Computed values

PBE+D3(BJ) gives 1T-TiTe₂ (ε_[11̄00] = -1.2%, uniaxial) a calculated band gap of 0.00 eV. Experimentally, unstrained TiTe2 (P-3m1) has a band gap of 0 eV (metallic, no gap).

AM05 predicts that K₂Te in Fm3̄m, no. 225 (+4.5% shear, axes [001] and [110]) has a calculated band gap of 2.22 eV.

PBE predicts that ZrGe₃O₈ in C222, no. 21 (same cell size and shape as ZrTi₃O₈) has a calculated band gap of 1.88 eV.

r2SCAN predicts that SnMgO₂ in Pm, no. 6 (same cell size and shape as MgZnO₂) has a calculated band gap of 0.00 eV.

PBEsol+SOC gives ScY in P6̄m2, no. 187 (+2.4% (0001) biaxial strain, out-of-plane dimension fixed) a calculated band gap of 0.00 eV.

MS2 predicts that Sn2GeSe3 in P-3m1 (-2.25% biaxial strain in the (0001) plane) has a calculated band gap of 0.00 eV.

HSEsol predicts that Sn₂Sc₂O₇ in Fd3̄m, no. 227 (under an applied pressure of 12 GPa) has a calculated band gap of 4.71 eV.

revPBE gives AlHf₄N₃ in P6₃/mmc, no. 194 a calculated band gap of 0.00 eV.